Computed values

Crystal & Space group & Case & lab value & Functional & Remark & Result \\
\hline
TaNb$_{6}$Pd & Pm$\bar{3}$ & - & - & HSE06 & - & formation energy from the elements -0.09 eV/atom \\
rhombohedral Se & R$\bar{3}$ & at 6 GPa & Se (R-3) at ambient pressure: volume = 27.51 Å³/atom (diffraction) & vdW-DF3-opt2 & - & volume 21.7 A^3/atom \\
ZnAl$_{2}$SnN$_{4}$ & I$\bar{4}$ & - & - & PBEsol & - & softest optical mode frequency at q = 0 (negative if unstable) 166.9 1/cm; average ε$_{∞}$ 5.833; zero-frequency electronic refractive index (directional average) 2.415; double refraction (n$_{e}$ − n$_{o}$) -0.013 \\
Ga$_{2}$GeSe & I$\bar{4}$2d & - & - & revM06 & - & computed min. direct gap 2.530 eV \\
TaB & Cmcm & +3% shear strain between [100] and [010] & - & r2SCAN & - & avg. NN distance r$_{NN}$ 2.135 Å; shortest bond length from B to its first coordination sphere 1.891 Å; largest B–ligand distance in the first coordination shell 1.891 Å \\
Cd$_{2}$Cu & P4/mmm & - & - & r2SCAN+SOC & - & volume 17.5 A^3/atom \\
Ni$_{6}$BSn$_{2}$ & Fm$\bar{3}$m & - & - & r2SCAN+rVV10 & - & computed band gap E$_{g}$ 0.00 eV \\
AuReO4 & I-4 & - & - & mBEEF & - & electron band mass 1.06 m_0 \\
Ca6Al2N & C2/m & - & - & r2SCAN-L & - & DOS near E$_{F}$ (about ±0.2 eV) 1.092 states/eV per atom \\
rock-salt NbC & Fm-3m & +0.75% uniaxial strain along [111] & - & MEAM (force field) & - & softest optical mode frequency at q = 0 (negative if unstable) 522.7 1/cm \\
ZrAg$_{5}$O$_{3}$ & P31m & - & - & AM05 & - & formation energy from the elements -0.79 eV/atom \\
VAl & Cmmm & - & - & PBEsol & - & volume 13.8 A^3/atom \\
Sn$_{2}$SiS$_{2}$Se$_{4}$ & P3m1 & at 3 GPa & - & HSE06+D3 & - & dilatation ΔV/V -9.089 % \\
SbInO3 & R3c & - & - & r2SCAN & doubtful & formation energy from the elements -1.55 eV/atom \\
Na3EuBi2S6 & C2/m & - & - & MACE-MPA-0 (machine-learned potential) & - & volume 24.6 A^3/atom \\
Hf$_{2}$PdAu$_{3}$ & P4mm & - & - & PBEsol & - & formation energy from the elements -0.73 eV/atom \\
SnSc$_{4}$S$_{7}$ & P$\bar{3}$m1 & - & - & vdW-DF2 & - & formation energy from the elements -1.81 eV/atom \\
InGa3P4 & P3m1 & -2.4% biaxial strain in the (10-10) plane & - & PET-OMat-S (machine-learned potential) & - & volume 21.5 A^3/atom \\
Cd$_{2}$Al & Cmmm & - & - & vdW-DF-C09 & - & volume 19.8 A^3/atom \\
chalcopyrite CuGaTe$_{2}$ & - & - & - & PBEsol & - & volume 26.8 A^3/atom \\
AlHfPd$_{2}$ & P4/mmm & - & - & PBEsol & - & DOS near E$_{F}$ (about ±0.2 eV) 0.675 states/eV per atom; mean carrier speed at the Fermi energy 4.573 10⁵ m/s; G$_{VRH}$ 42.23 GPa; isotropic Young's modulus in the Voigt–Reuss–Hill (VRH) scheme 116.8 GPa; elastic stiffness coefficient c$_{11}$ 173.1 GPa; elastic stiffness coefficient c$_{12}$ 157.8 GPa \\
AuAg4Sn & C2/m & - & - & r2SCAN+rVV10 & - & volume 17.9 A^3/atom \\
ordered CuAlS$_{1.5}$Te$_{0.5}$ & C2 & ε$_{biax}$ = +1.5% in the (100) plane & - & MVS & - & computed min. direct gap 1.799 eV \\
CaLu$_{2}$SbN & P4/mmm & - & - & PBEsol & - & compression modulus 84 GPa \\
CdGa & P$\bar{6}$m2 & fixed MgGa cell & - & r2SCAN & doubtful & mean carrier speed at the Fermi energy 13.40 10⁵ m/s \\
ordered Si$_{0.5}$Ge$_{0.5}$ & Imm2 & at 1.5 GPa & - & r2SCAN & - & a 3.898 Å; b lattice parameter 6.731 Å; cell parameter along the c axis 6.741 Å; mass density 3.782 g cm⁻³; avg. NN distance r$_{NN}$ 2.364 Å; shortest bond length from Si to its first coordination sphere 2.357 Å \\
HfSn$_{2}$O$_{6}$ & P$\bar{3}$1m & - & - & r2SCAN & - & volume 12.1 A^3/atom \\
Sc3Se2S & Immm & -1% uniaxial strain along [001] & - & MS0 & - & DOS near E$_{F}$ (about ±0.2 eV) 0.498 states/eV per atom; strain energy per atom 0.767 meV atom⁻¹; applied uniaxial stress (σ > 0 for tension) -0.896 GPa \\
RbPbSbCl$_{6}$ & P312 & - & - & r2SCAN & - & softest optical mode frequency at q = 0 (negative if unstable) -42.99 1/cm; average ε$_{∞}$ 3.084; zero-frequency electronic refractive index (directional average) 1.756; double refraction (n$_{e}$ − n$_{o}$) -0.185 \\
Pd$_{3}$Cd$_{2}$ & I4/mmm & - & - & r2SCAN & - & DOS near E$_{F}$ (about ±0.2 eV) 0.281 states/eV per atom \\
Pb2TaO4 & I4/mmm & at 2 GPa & - & optB88-vdW & - & DOS near E$_{F}$ (about ±0.2 eV) 0.392 states/eV per atom \\
ordered GaAs$_{0.5}$Sb$_{0.5}$ & Pmn2$_{1}$ & - & - & r2SCAN & - & softest optical mode frequency at q = 0 (negative if unstable) 56.23 1/cm; orientation-averaged phonon thermal conductivity at 300 K 21.05 W/mK; lattice thermal conductivity (κ$_{xx}$ + κ$_{yy}$ + κ$_{zz}$)/3 at 300 K with one isotope per element 21.45 W/mK \\